First-principles data

- Fe6CoGe [P4/mmm]: DFT-PBEsol total magnetic moment per atom 1.87 μB per atom
- GeRh2SiSr [#8]: vdW-DF-cx (remark: doubtful: it includes the strain energy of another functional's geometry) E_form -0.85 eV per atom
- GeTi [#123]: DFT-HSE06 computed Eg 0.00 eV
- Ag2PdSe [#63]: DFT-PBEsol E_form -0.11 eV per atom
- FeGe2MnY [#119], biaxially strained by -0.75% in the (001) plane: HISS DOS near EF (about ±0.2 eV) 0.333 states/eV per atom, electron spin polarization in an energy window around EF -21.16 %, largest local spin magnetic moment μ_spin 3.766 μ_B
- rock-salt cobalt(II) oxide, +1.6% equibiaxial strain in (110), other strain components zero: LAK (remark: not the ground state) computed Eg 0.00 eV
- Ca3OSi [#62], biaxially strained by +0.5% in the (010) plane: DFT-HSE06 computed Eg 0.63 eV [observed: unstrained Ca3OSi (Pnma): band gap 0.87 eV (powder, diffuse reflectance)]
- ordered Hg0.2Mg0.4Zn0.4Se0.2Te0.8 [#8]: DFT-PBEsol V/N 30.1 Å3/atom